First-principles data

RuNiAl2, (110)-oriented slab, approximately 10 Å thick, with Ti on the outermost Al sites
functional: r²SCAN
workfunction: 4.81 eV

Ru2Cu3Al5 in C2/m, (110) surface, 4.0 Å film
functional: BLYP
workfunction: 3.92 eV

Ti2SnN3Br in #123, (110) surface plane, slab thickness = 6.5 Å
functional: GGA-PBE
workfunction: 4.68 eV

2H-TaS2 in P63/mmc, sheet, 4 layers
functional: rVV10
workfunction: 6.09 eV
experimental value: TaS2 (P63/mmc): work function = 5.6 eV

AuCu4Al5 in #8, (010) surface plane, slab thickness = 4.1 Å
functional: r²SCAN
workfunction: 4.70 eV

HfNCl, vanadium substituting for Hf in a sheet, 1 in every 8 substituted
functional: GGA-PBE
remark: doubtful
workfunction: 5.40 eV

PtPdGe2 in #31, (100) surface plane, slab thickness = 3.7 Å
functional: GGA-PBEsol
workfunction: 4.93 eV

C2GeSi5 in #8, (010) surface plane, slab thickness = 3.5 Å
functional: GGA-PBE
workfunction: 4.77 eV

CoFe in #65, (010) surface plane, slab thickness = 15.9 Å
functional: GGA-PBEsol
workfunction: 5.07 eV

Al2Cu, (110)-oriented slab, approximately 8 Å thick, with Ru on the outermost Al sites
functional: GGA-PBE
workfunction: 4.82 eV

HfTaSe4 in #10, freestanding sheet, 1 ML
functional: PBE+D3(BJ)
workfunction: 4.78 eV

Zr2CN in #166, (10-10) surface plane, slab thickness = 5.6 Å
functional: LDA
workfunction: 4.00 eV

ZrTiCoSi2 in #119, (100) surface plane, slab thickness = 7.6 Å
functional: GGA-PBE
workfunction: 4.08 eV

CrSi2 in #181, (0001) surface plane, slab thickness = 8.5 Å
functional: GGA-PBE
remark: doubtful
workfunction: 4.19 eV
experimental value: CrSi2 (C40, P6222): work function = 3.9 eV

CuNi2I6 in C2/m, sheet, 1 layer
functional: HSEsol
remark: not the ground state; doubtful: this k-mesh is coarse for a metal
workfunction: 6.01 eV

NiCuZn2 in P4/mmm, (110) surface, 7.7 Å film
functional: GGA-PBE
workfunction: 4.49 eV